Simulation summary

K3NiO6 in C2/c; r2SCAN; volume: 19 Å³/atom
Fe2Li7O2Cl8 in R-3m; r²SCAN+U+rVV10; volume: 16 Å³/atom
WSeBr in F-43m; r2SCAN; volume: 22 Å³/atom
Cs3Mn3V4O16 in P-1; r²SCAN+U; volume: 17 Å³/atom; vs experimental value: volume 16.60 Å³/atom (diffraction)
TaEuBa2O6 in I4/m; r2SCAN; volume: 15 Å³/atom
AlBeNaP2 in P3m1; HSE06; volume: 18 Å³/atom
Mg3SiS4Br2 in Pnma; r2SCAN; volume: 22 Å³/atom
NiCl2 (nickel chloride) in Fd-3m; r²SCAN+U; volume: 20 Å³/atom; vs experimental value: NiCl2 (R-3m): volume 20.31 Å³/atom (diffraction)
ThHgF6 in P2_1/m; PBEsol; volume: 13 Å³/atom
ZnCs3ICl4 in I4/mcm; r²SCAN+rVV10; volume: 37 Å³/atom
OsMg2H6 in Fm-3m; PBE; volume: 8 Å³/atom
RhCrTa2 in Fm-3m; r2SCAN; volume: 15 Å³/atom
Ni2AsO6 in P312; r²SCAN+U; volume: 9 Å³/atom
Hf2Ti3Si3 in P63/mcm; r2SCAN; volume: 17 Å³/atom
VRu2Si2 in C2/m; PBE; volume: 14 Å³/atom
TaTlCl6 in F-43m; r²SCAN+rVV10; volume: 29 Å³/atom
CaLiC2N in P6_3mc; r²SCAN+rVV10; volume: 13 Å³/atom
ScTaO4 (scandium tantalate) in Pnc2, non-spin-polarized; r2SCAN; volume: 12 Å³/atom
Mn2BF7 in C2; HSE06; volume: 13 Å³/atom
VMgO3 in Cm; r2SCAN; volume: 11 Å³/atom; vs experimental value: VMgO3 (Cmmm): volume 13.88 Å³/atom (diffraction)
Hf2Zr2Ga3 in P6/mmm; r2SCAN; volume: 19 Å³/atom
LaAlN2 in P4/nmm; r²SCAN+rVV10; volume: 13 Å³/atom
NaV2SiO6 in C2; r²SCAN+U; volume: 11 Å³/atom
ZnBaGe in P4/nmm; r2SCAN; volume: 26 Å³/atom; vs experimental value: ZnBaGe (P63/mmc): volume 27.68 Å³/atom (diffraction)
Be2Pd in Pnma; r2SCAN; volume: 10 Å³/atom
RbDyZnTe3 in Cmcm; r2SCAN; volume: 35 Å³/atom
ReAlO4 in P2/c; r2SCAN; volume: 10 Å³/atom
V5F17 in C2/m; r²SCAN+U; volume: 18 Å³/atom
CuAg4TlSe3 in C2/m; r2SCAN; volume: 21 Å³/atom
NaFeF4 (sodium tetrafluoroferrate) in Cmcm; r²SCAN+U; volume: 16 Å³/atom; vs experimental value: NaFeF4 (P21/c): volume 12.99 Å³/atom (diffraction)
PtRaF6 in R-3m; r²SCAN+rVV10; volume: 15 Å³/atom
PdAg2Cl6 in Fm-3m; r²SCAN+rVV10; volume: 22 Å³/atom